Ni₂CoFe in I4̄m2 was studied in PBE, where its net magnetic moment μ equals 1.38 μ_B/atom.

Heusler Zn₂AgAu ((001) plane strained biaxially by +1.6%) was studied in SevenNet-l3i5 (machine-learned potential) (remark: without LO-TO splitting), where its highest-frequency Γ mode without LO–TO splitting equals 140 cm-1.

CdMgS₂ in P3m1 was studied in PBE, where its a-axis lattice constant equals 4.123 Å, its c lattice constant equals 6.674 Å, its density ρ equals 3.395 g cm⁻³, its mean nearest-neighbour (NN) spacing equals 2.494 Å, its minimum first-shell distance around Cd equals 2.549 Å and its maximum first-shell bond length around cadmium equals 2.569 Å.

Al₆GaSbAs₆ in Imm2 was studied in PET-OMAD-S+D3(BJ) (machine-learned potential), where its Debye temperature derived from elastic moduli equals 336.9 K.

W₅Nb₂ in C2/m (ε = +2% along [100], all other strain components zero) was studied in PBEsol, where its DOS near E_F (about ±0.2 eV) equals 0.433 states/eV per atom, its total energy per atom referenced to zero strain equals 8.319 meV per atom and its uniaxial stress σ (positive in tension) equals 8.117 GPa.

Within HSE06, wurtzite BAs in P63mc is found to have a theoretical direct gap E_g,dir of 3.112 eV. When BAs (F-43m) is measured, the smallest direct gap is 4.12 eV (298 K, ellipsometry).

stishovite (SiO2) in P42/mnm was studied in r²SCAN (remark: doubtful: it includes the strain energy of another functional's geometry), where its heat of formation equals -2.80 eV atom⁻¹. Experimentally, it has a formation enthalpy of -874.4 kJ/mol (stishovite, 298 K).

8H-SiC in P63mc (-1% uniaxial strain along [1-100]) was studied in GFN1-xTB (tight binding), where its volume equals 11.2 Å³ per atom. In experiments on unstrained SiC (8-layer polytype, P63mc), the volume is 10.34 Å³/atom (diffraction).

CdBaF₂Cl₂ in R3̄m (fixed BaHgF₂Cl₂ cell) was studied in PBEsol (remark: without LO-TO splitting), where its highest-frequency Γ mode without LO–TO splitting equals 330 cm-1.

gamma′-Fe4C in Pm-3m (+2.4% uniaxial strain along [110], other dimensions held) was studied in PBE (remark: doubtful), where its total energy per atom referenced to zero strain equals 5.002 meV per atom.

bismuth niobate in Cmmm was studied in PBEsol, where its lowest ω_opt(Γ) (< 0 if imaginary) equals -172.2 cm-1, its orientationally averaged electronic relative permittivity ε_r,∞ equals 7.918 and its n_∞ (orientational average) equals 2.814.

Zr₇VN₈ in P3̄m1 was studied in optB88-vdW, where its net magnetic moment μ equals 0.12 μ_B/atom.

Within LDA, Sc4CuAgAl2 in P4/mmm is found to have an a-axis lattice constant of 4.664 Å, a c lattice constant of 6.663 Å, a density ρ of 4.643 g cm⁻³, a mean nearest-neighbour (NN) spacing of 2.849 Å, a minimum first-shell distance around Ag of 2.901 Å and a maximum first-shell bond length around silver of 2.901 Å.

Within PBE, a nanosheet of chromium tribromide is found to have an IP of 6.15 eV.

Within GW (G₀W₀@PBE), GeSiO₄ in Cmmm (+2.4% axial strain in the [001] direction) is found to have a theoretical energy band gap of 5.24 eV.

Ni₂Co₃Si₁₀ in R3̄m (-3% axial strain in the [11̄00] direction) was studied in r²SCAN, where its c lattice constant equals 46.69 Å, its density ρ equals 5.097 g cm⁻³, its mean nearest-neighbour (NN) spacing equals 2.267 Å, its minimum first-shell distance around Co equals 2.242 Å, its maximum first-shell bond length around cobalt equals 2.330 Å and its mean transverse normal strain equals 0.950 %.

Pt₂Co₂Fe in I4/mmm was studied in MACE-MPA-0 (machine-learned potential), where its volume equals 13.2 Å³ per atom.

A nanosheet of GaBi₂SbTe₆ (fixed Bi₂InSbTe₆ cell) was studied in HSE03, where its theoretical direct gap E_g,dir equals 1.072 eV.

Pb₂SSe in R3̄m ((101̄0) plane strained biaxially by -1.2%) was studied in PBE, where its theoretical energy band gap equals 0.28 eV. As measured, unstrained PbS0.5Se0.5 (alloy, Fm-3m) has a band gap of 0.33 eV (300 K).

Within PW91, rock salt hafnium nitride is found to have a DOS near E_F (about ±0.2 eV) of 0.312 states/eV per atom and a mean Fermi speed of 10.71 10⁵ m/s.

FeNi3B4 in Cm was studied in PBE, where its net magnetic moment μ equals 0.08 μ_B/atom.

Within PBE+D4, rutile MgF2 in P42/mnm is found to have a volume of 11.5 Å³ per atom. In the lab, MgF2 (P42/mnm) shows a volume of 10.87 Å³/atom (diffraction).

Within rev-vdW-DF2, Al₂B₂N₃P in Pmm2 (remark: without LO-TO splitting) is found to have a highest-frequency Γ mode without LO–TO splitting of 1412 cm-1.

Within PBE, BiPtRhLi in F4̄3m (at p = 3 GPa) is found to have a mean Fermi speed of 2.861 10⁵ m/s.

In8N5P3 in P3m1 (-3% biaxial strain in the (0001) plane) was studied in PET-OMat-S+D3(BJ) (machine-learned potential), where its total energy per atom referenced to zero strain equals 16.29 meV per atom and its mean in-plane stress (negative in compression) equals -4.742 GPa.

Within Stillinger-Weber (force field), Hg₅S₃Se₂ in I4̄m2 is found to have a volume of 26.3 Å³ per atom.

Within PBE, Cd2SeTe in R-3m is found to have a DOS near E_F (about ±0.2 eV) of 0.299 states/eV per atom and a mean Fermi speed of 4.748 10⁵ m/s.

Nb₅TiN₆ in P6̄m2 was studied in vdW-DF2, where its volume equals 11.3 Å³ per atom.

Ni₃RuGe₂Si₂ in Pm ((001) plane strained biaxially by -3%) was studied in LDA (VWN), where its DOS near E_F (about ±0.2 eV) equals 0.241 states/eV per atom.

Within LDA, NbPt3 in Pm-3m is found to have a volume of 15.1 Å³ per atom. Measurements on NbPt3 (P21/m) find a volume of 15.35 Å³/atom (diffraction).

Within PET-MAD-S 1.6 (machine-learned potential), Li6SiWTe8 in P-42m is found to have a volume of 36.0 Å³ per atom.

Within PBEsol, a nanosheet of VW₂S₄Se₂ is found to have a DOS near E_F (about ±0.2 eV) of 0.474 states/eV per atom and a maximum atom-resolved spin moment of 0.002 μ_B.